First-principles data

Within r2SCAN (on a learned potential's structures, which DFT didn't relax again where its forces were small, with any size correction from that potential's own relaxations), BiMoO4 (Cmcm) is found to have a migration barrier for O by vacancies along the easiest path of 0.81 eV. A (0 2 1)-oriented surface of orthorhombic Hf₃Co₂Zn₃ (Cmcm) was studied in r²SCAN (remark: perhaps lowered by a distortion), where its surface energy equals 1.65 J/m2. Within r²SCAN, orthorhombic MgCoNi (Amm2) is found to have a volume of 13.0 Å³/atom. rhombohedral ZnGaAsS (R3m) was studied in r²SCAN, where its formation energy equals -0.68 eV/atom. Interstitial O (Oᵢ) in monoclinic Cu₂HgGeSe₂S₂ (C2) was studied in r2SCAN, against HSE06's band edges, where its defect's acceptor level, above the valence-band top equals 0.62 eV and its defect's deepest level, from the nearer band edge equals 0.14 eV. The (10-10) surface of Mg3Al2Se6 (R3) was studied in r2SCAN+rVV10, where its surface energy equals 0.59 J/m2. Ag incorporated on the Zn sublattice (AgZn) in wurtzite ZnSe was studied in the study of a defect (r2SCAN, against HSE06's band edges, with one trapped carrier's self-interaction removed), where its defect's formation energy in mid-gap, under the growth that favours it equals 0.23 eV. Within r²SCAN, orthorhombic YMn₂O₅ (Pbam) is found to have a density of 5.33 g/cm³, an energy above competing phases of -58 meV/atom and a cohesive energy of 5.83 eV/atom. orthorhombic K₂C₂O₄ (Pbam) was studied in r²SCAN, where its formation energy equals -1.68 eV/atom. As measured, it has a formation enthalpy of -1347 kJ/mol (powder, 298.15 K, solution calorimetry). A (1 1 0)-oriented surface of orthorhombic ScAlN₂ (Pmc2₁) was studied in DD-RSH-CAM, as a correction to r2SCAN, where its ionisation energy by DD-RSH-CAM equals 5.43 eV and its electron affinity by DD-RSH-CAM equals 0.73 eV. Within r²SCAN, K3SbSe3 (P213) is found to have an electronic permittivity by r2SCAN of 4.13. orthorhombic Bi₂TeS₅ (Cmcm) was studied in r2SCAN+rVV10, where its net magnetic moment equals 0.00 μB/atom.